With DFT-r2SCAN, we obtain for PbRbP (P6₃mc) an average volume per atom of 33.5 Å3/atom.
With DFT-HSE06, we obtain for Heusler Ru₂MnSb an average volume per atom of 14.9 Å3/atom.
In experiments on unstrained MgAl2O4 (Fd-3m), the volume is 9.42 Å³/atom (diffraction). Calculations on MgAl2O4 (R3m) (-2.4% uniaxial strain along [11-20]) with DFT-PBEsol yield an average volume per atom of 9.4 Å3/atom.
With DFT-HSE06, we obtain for Co₃Re (P6₃/mmc) (remark: doubtful) an average volume per atom of 12.2 Å3/atom.
With DFT-PBEsol, we obtain for SnCdPb₂Te₄ (P-1) an average volume per atom of 31.2 Å3/atom.
With DFT-PBEsol, we obtain for InAl₃Sc₂N₆ (P1) an average volume per atom of 12.4 Å3/atom.
With DFT-PBEsol, we obtain for double perovskite MoMgBa₂O₆ an average volume per atom of 13.1 Å3/atom.
Calculations on BiLa₄Mg₄As₃O₂ (Amm2) with optPBE-vdW yield an average volume per atom of 21.8 Å3/atom.
Calculations on AgBC₄N₄ (P-43m) (ε_[001] = +0.8%, uniaxial) with DFT-PBEsol yield an average volume per atom of 18.4 Å3/atom.
Calculations on Al₂Fe₅Cr (I4/mmm) with DFT (LDA) yield an average volume per atom of 10.6 Å3/atom.
With r2SCAN+D4, we obtain for CH₃F₂NOS (P-1) (+2% isotropic strain within the (100) plane) an average volume per atom of 11.4 Å3/atom.
Calculations on NbTl₂SCl₅ (I4mm) with BLYP yield an average volume per atom of 31.7 Å3/atom.
As measured, unstrained SnSe2 (P-3m1) has a volume of 25.64 Å³/atom (diffraction). With r2SCAN+D3(BJ), we obtain for 1T-SnSe2 (P-3m1) (+0.75% biaxial strain in the (10-10) plane) an average volume per atom of 26.6 Å3/atom.
With HSE06+D3, we obtain for Sb4S3Se2Te (P3m1) (+0.75% uniaxial strain along [1-100]) an average volume per atom of 27.0 Å3/atom.
As measured, unstrained H4FeO2Cl2 (C2/m) has a volume of 12.57 Å³/atom (diffraction). With DFT-PBEsol, we obtain for rokühnite (H₄FeO₂Cl₂) (ε_[001] = -1.5%, uniaxial) an average volume per atom of 11.7 Å3/atom.
With PET-MAD-S 1.6 (machine-learned potential), we obtain for ordered CdS₀.₂Se₀.₂Te₀.₆ (R3m) an average volume per atom of 31.8 Å3/atom.
With DFT-HSE06, we obtain for In₃Ni₂Mn (P4/mmm) an average volume per atom of 16.7 Å3/atom.
With MACE-MPA-0 (machine-learned potential), we obtain for quaternary Heusler CrFeCoGe (F-43m) an average volume per atom of 11.7 Å3/atom.
With DFT-r2SCAN, we obtain for Mo₂As₃ (C2/m) (ε_[001] = +2%, uniaxial) an average volume per atom of 17.6 Å3/atom.
Experiment gives NiBaO3 (P63mc) a volume of 13.20 Å³/atom (diffraction). Calculations on NiBaO₃ (Pm-3m) with DFT-HSE06 (remark: doubtful) yield an average volume per atom of 12.3 Å3/atom.
With DFT-PBEsol, we obtain for Na2PbI4 (Imma) an average volume per atom of 37.2 Å3/atom.
With OFR2, we obtain for SnW₃ (Pm-3n) an average volume per atom of 16.5 Å3/atom.
With MACE-MPA-0 (machine-learned potential), we obtain for TaOF₂ (P4/mmm) an average volume per atom of 16.9 Å3/atom.
With SevenNet-l3i5 (machine-learned potential), we obtain for NiCoPt₆Fe₄ (P4/mmm) (P = 8 GPa) an average volume per atom of 13.1 Å3/atom.
Calculations on Mg₂Pb₅Se₂Te₅ (R3m) with DFT-PBEsol yield an average volume per atom of 29.7 Å3/atom.
Calculations on Cd₂PbSe₂Te (P3m1) with PET-OMAD-S (machine-learned potential) yield an average volume per atom of 25.7 Å3/atom.
Calculations on Lu6TaO12 (R-3) (-3% biaxial strain in the (0001) plane) with PET-OMat-S (machine-learned potential) yield an average volume per atom of 12.4 Å3/atom.
Calculations on HRhS2 (Pmn21) (-0.8% biaxial strain in the (010) plane) with rev-vdW-DF2 yield an average volume per atom of 15.8 Å3/atom.
With DFT-PBEsol, we obtain for GaZnTi₆ (Pm-3) (+1.5% isotropic strain within the (001) plane) an average volume per atom of 15.9 Å3/atom.
Calculations on SnHf₂SSe₅ (P3m1) (-1% isotropic strain within the (0001) plane) with r2SCAN+D3(BJ) yield an average volume per atom of 24.7 Å3/atom.
Calculations on ordered TiI₂.₅Br₀.₅ (Amm2) (+1% isotropic strain within the (001) plane) with rev-vdW-DF2 yield an average volume per atom of 34.3 Å3/atom.
Calculations on ordered Hf₀.₅Zr₁.₅PbAs (P-6m2) with DFT-PBEsol yield an average volume per atom of 22.1 Å3/atom.